Calculations on MoSBr (space group F4̄3m, no. 216) with GGA-PBE yield a volume of 21.3 Å³ per atom.
Calculations on Mg₂CdPb (space group Pmm2, no. 25) (biaxial ε_∥ = -2%, (100) plane) with MACE-MPA-0 (machine-learned potential) yield an energy relative to the unstrained cell of 1.831 meV/atom and a mean in-plane stress, positive in tension of -0.528 GPa.
Calculations on AlInMnNi (space group P4/mmm, no. 123) (biaxial ε_∥ = +1%, (001) plane) with r²SCAN yield a density of states within about 0.2 eV of the Fermi level of 0.444 states/eV per atom, a spin polarisation near the Fermi level of -8.34 % and a largest spin moment on one atom of 3.398 μB.
With GGA-PBEsol, we obtain for greenockite (CdS) an elastic constant C33 of 95.45 GPa, an elastic constant C44 of 15.03 GPa, a Poisson's ratio (Hill average) of 0.371, a longitudinal speed of sound in a polycrystal of 4.186 km/s, a transverse speed of sound in a polycrystal of 1.893 km/s and an elastic Debye temperature of 217.9 K. Experimentally, it has a C33 of 94.8 GPa (greenockite, single crystal, 298 K, constant electric field), a C44 of 14.9 GPa, a Poisson's ratio of 0.364 (isotropic average of measured elastic constants), a longitudinal speed of sound of 4.5 km/s (300 K), a transverse speed of sound of 1.8 km/s (300 K) and a Debye temperature of 215 K (wurtzite, calorimetric, low-temperature limit).